{"compound": "cubic MnFe2O4", "space_group": "Fd-3m, #227", "method": "PBEsol", "magnetic moment [μB/atom]": 1.0, "experiment": "saturation moment per atom = 0.714 μB (spinel)"}
{"compound": "rhombohedral MgPbN2", "space_group": "R-3m, #166", "method": "PET-OMat-S+D3(BJ) (machine-learned potential)", "C44 [GPa]": 80.47, "Hill-averaged Poisson ratio": 0.229, "aggregate compressional wave velocity VP [km s⁻¹]": 5.490, "vt (polycrystal) [km s⁻¹]": 3.256, "Debye temperature from elastic constants [K]": 463.8}
{"compound": "orthorhombic tridymite (SiO2)", "space_group": "C2221", "system": "+2% biaxial strain in the (001) plane", "method": "PBE", "average volume per atom [Å³ per atom]": 16, "experiment": "unstrained SiO2 (C2221): volume = 15.08 Å³/atom (diffraction)"}
{"compound": "orthorhombic InB2N3", "space_group": "Cmc21, #36", "method": "PBEsol", "lowest zone-center optical phonon frequency (negative if imaginary) [cm^-1]": 85.79}
{"compound": "cubic CsSnI3", "space_group": "Pm-3m, #221", "system": "-2.4% biaxial strain parallel to (111)", "method": "B3PW91", "theoretical smallest direct gap [eV]": 1.023}
{"compound": "cubic BaK3", "space_group": "Fm-3m, #225", "method": "SevenNet-l3i5 (machine-learned potential)", "remark": "without LO-TO splitting", "highest optical phonon frequency at Γ [cm^-1]": 139}
{"compound": "cubic InF3", "space_group": "Pm-3m, #221", "system": "-1.2% biaxial strain parallel to (001)", "method": "GW (G0W0@PBE)", "theoretical band gap [eV]": 7.8, "experiment": "unstrained InF3 (R-3c): band gap = 8.2 eV"}
{"compound": "monoclinic Mo2S3Se", "space_group": "P21/m, #11", "method": "PBE0@PBE", "theoretical band gap [eV]": 1.8, "experiment": "Mo2S3Se (alloy, P63/mmc): optical gap = 1.79 eV (1 layer, photoluminescence)"}
{"compound": "CsCl-type TlY", "method": "r²SCAN", "density of states within about 0.2 eV of the Fermi energy [states/eV per atom]": 0.650, "average electron speed at the Fermi level [10⁵ m/s]": 4.320}
{"compound": "hexagonal LiFeO2", "space_group": "P63mc, #186", "system": "+1.5% biaxial strain parallel to (0001)", "method": "rigid-ion Morse (force field)", "remark": "not the ground state", "average volume per atom [Å³ per atom]": 9}
{"compound": "CsGaRe2O6", "space_group": "P4/mmm", "system": "-1% biaxial strain in the (001) plane", "method": "PBEsol", "remark": "doubtful", "maximum atom-resolved spin moment [μB]": 0.175, "strain-induced change in total energy [meV/atom]": 3.489}
{"compound": "monoclinic HfZrCl8", "space_group": "P2, #3", "method": "PBEsol", "theoretical band gap [eV]": 3.5}
{"compound": "trigonal WTiS3Se", "space_group": "P3m1, #156", "method": "LDA", "ΔEf [eV per atom]": -1.1}
{"compound": "orthorhombic YCuOS", "space_group": "Pmm2, #25", "system": "+1.6% biaxial strain parallel to (001)", "method": "r²SCAN", "average volume per atom [Å³ per atom]": 17}
{"compound": "Ni2Ge", "space_group": "P63/mmc", "method": "LDA", "density of states within about 0.2 eV of the Fermi energy [states/eV per atom]": 0.587}
{"compound": "HfTaNb2C4", "space_group": "Cmmm", "method": "r²SCAN", "density of states within about 0.2 eV of the Fermi energy [states/eV per atom]": 0.311}